Computed values

monoclinic ordered Ga0.4Al0.6N (C2/m, monoclinic) | PBEsol | volume: 8.7 Å³ per atom
orthorhombic Pd5V (Cmmm, orthorhombic) | BEEF-vdW (remark: doubtful) | volume: 15.3 Å³ per atom
rhombohedral As2In5N3 (R-3m, rhombohedral) | PET-OMat-S (machine-learned potential) | volume: 17.1 Å³ per atom
tetragonal Al3Mn2Ni (P4/mmm, tetragonal) | r2SCAN | volume: 12.9 Å³ per atom
La2Zn4Ge2CN (C2/m) | PET-OMAD-S (machine-learned potential) | volume: 16.8 Å³ per atom
K2Na2PbO4 (C2/m) | SevenNet-l3i5 (machine-learned potential) | volume: 17.8 Å³ per atom
orthorhombic Al3NiY (Pnma, orthorhombic) | PET-OMat-S (machine-learned potential) | volume: 17.6 Å³ per atom
monoclinic Al2La8S3Sb2Se (C2/m, monoclinic) | MACE-MPA-0 (machine-learned potential) | volume: 30.0 Å³ per atom
hexagonal GeMg4Rh2Sn (P-6m2, hexagonal) | PET-OMat-S (machine-learned potential) | volume: 18.6 Å³ per atom
orthorhombic BaGeNi (Cmce, orthorhombic) | PBEsol | volume: 24.3 Å³ per atom [measured: BaGeNi (Pnma): volume 25.03 Å³/atom (293 K, diffraction)]
orthorhombic GeO3Zn (Ibam, orthorhombic) | PBEsol | volume: 13.3 Å³ per atom
orthorhombic CuLa2Mg4Pt (Amm2, orthorhombic) | PBEsol | volume: 22.7 Å³ per atom
monoclinic InSeTl (C2/m, monoclinic) | PET-OMat-S (machine-learned potential) | volume: 31.7 Å³ per atom
cubic GaHfMgRh (F-43m, cubic) | PBEsol | volume: 16.4 Å³ per atom
monoclinic Al8As3PSb4 (C2, monoclinic) | PBEsol | volume: 25.5 Å³ per atom
orthorhombic MgSe4Ta2 (Pnnm, orthorhombic) | SOGGA | volume: 19.8 Å³ per atom
monoclinic Al4CuMo8Nb2Pt (Cm, monoclinic) | r2SCAN+D3(BJ) | volume: 15.1 Å³ per atom
trigonal AgAuPdSn2 (P3m1, trigonal) | HISS | volume: 20.5 Å³ per atom
trigonal HgS3Zn2 (P3m1, trigonal) | PBEsol | volume: 21.1 Å³ per atom
monoclinic Al3GaNi2Y2 (Cm, monoclinic) | HSE06 | volume: 17.6 Å³ per atom
monoclinic CdLi2SSe2SiTe (Cm, monoclinic) | MACE-MPA-0 (machine-learned potential) | volume: 25.1 Å³ per atom
orthorhombic Pt2W (Cmcm, orthorhombic) | PBEsol | volume: 15.0 Å³ per atom
Mn4Co3Ni (P4/mmm) | PBEsol | volume: 11.3 Å³ per atom
rhombohedral Cd3Mg2S3Te2 (R3m, rhombohedral) | HSE06 | volume: 28.3 Å³ per atom
monoclinic Cd6S2SeTe3 (Cm, monoclinic) | HSE06 | volume: 30.7 Å³ per atom
hexagonal CoIn8 (P-62m, hexagonal) | PBEsol | volume: 22.8 Å³ per atom
Lu2TiO5 (Cmcm) | HSE06 | volume: 13.9 Å³ per atom
monoclinic As4Sb4Se5Te (P2/m, monoclinic) | rVV10 | volume: 27.3 Å³ per atom
trigonal ordered ZrSe0.5Te1.5 (P-3m1, trigonal) | r2SCAN+D3(BJ) | volume: 29.7 Å³ per atom
monoclinic CTe2Y4 (C2/m, monoclinic) | PBEsol | volume: 24.0 Å³ per atom
tetragonal Co2Pt3 (I4/mmm, tetragonal) | PBEsol | volume: 13.4 Å³ per atom
trigonal Al2AsIn2P3 (P3m1, trigonal) | HSE06 | volume: 23.6 Å³ per atom